Simulation summary

With GGA-PBEsol, we obtain for CdSnSb2 [R3m] (-1.5% biaxial strain in the (0001) plane) a cell volume per atom of 33.8 Å3/atom. Calculations on WSO₆ [P4/mmm, #123] with GGA-PBEsol yield a cell volume per atom of 12.1 Å3/atom. Calculations on CsSrF3 [Pm-3m] with PET-MAD-S 1.6 (machine-learned potential) yield a cell volume per atom of 21.6 Å3/atom. Calculations on Ta2TiVC4 [Pmmm] with PET-OMat-S (machine-learned potential) yield a cell volume per atom of 10.5 Å3/atom. Calculations on TiTaC₂ [R3m, #160] (under biaxial strain of +2% in the (0001) plane) with PET-MAD-S 1.6 (machine-learned potential) yield a cell volume per atom of 13.9 Å3/atom. Calculations on niobium dioxide bromide (NbO₂Br) [P4/mmm, #123] with GGA-PBE yield a cell volume per atom of 20.0 Å3/atom. With MACE-MPA-0+D3(BJ) (machine-learned potential), we obtain for HfPtS₄ [P2/m, #10] a cell volume per atom of 19.9 Å3/atom. With rVV10, we obtain for W₂SeTe₃ [P3m1, #156] a cell volume per atom of 25.2 Å3/atom. Calculations on cubic zinc sulfide with CHGNet 0.3.0 (machine-learned potential) yield a cell volume per atom of 20.2 Å3/atom. As measured, it has a volume of 20.51 Å³/atom (diffraction). With PW91, we obtain for Na3Cl2Br [I4/mmm] (+3% biaxial strain in the (110) plane) a cell volume per atom of 26.0 Å3/atom. Calculations on Ti3TaNb4Ru8 [P4mm] (at 8 GPa) with PET-OMat-S (machine-learned potential) yield a cell volume per atom of 15.0 Å3/atom. With GGA-PBEsol, we obtain for Sr₃ZrHf₂O₉ [P4/mmm, #123] a cell volume per atom of 13.9 Å3/atom.